Calculated properties

crystal & symmetry & case & method & longitudinal acoustic velocity (polycrystalline average) [km/s] & speed of sound (shear waves, polycrystal) [km/s] & Debye temperature from elastic wave velocities [K] & lab value \\
\hline
neptunium (Np) & Im-3m, #229 & - & GGA-PBEsol & 3.164 & 0.960 & 127.0 & Np (Pnma): longitudinal speed of sound 3.34 km/s (polycrystal, 298 K, Ultrasonic pulse overlap), transverse speed of sound 2 km/s (polycrystal, 298 K, Ultrasonic pulse overlap), Debye temperature 188 K (determined at low temperature) \\
In3Lu & Pm-3m, #221 & on the lattice of NpIn3 & SevenNet-l3i5 (machine-learned potential) & 2.633 & 1.067 & 122.9 & unstrained In3Lu (AuCu3 type, Pm-3m): Debye temperature 151 K (single crystal, Bloch-Grüneisen fit to resistivity) \\
PbPtTi & F-43m, #216 & on the lattice of HfPtPb & PET-OMAD-S (machine-learned potential) & 3.574 & 1.835 & 218.9 & - \\
Co5Zr & F-43m, #216 & - & DFT-LDA & 6.125 & 3.090 & 454.4 & - \\
Co7W & Fm-3m, #225 & - & PET-OMat-S (machine-learned potential) & 5.457 & 3.087 & 455.3 & - \\
Mo3ReO12 & Im-3m, #229 & - & GGA-PBEsol & 8.782 & 4.875 & 679.4 & - \\
AlFeMn2Ta2 & Cmcm, #63 & - & GGA-PBEsol & 5.790 & 3.175 & 445.2 & - \\
Ni2PdPtCo4 & Cmmm, #65 & at 10 GPa & GGA-PBEsol & 6.119 & 3.271 & 485.9 & - \\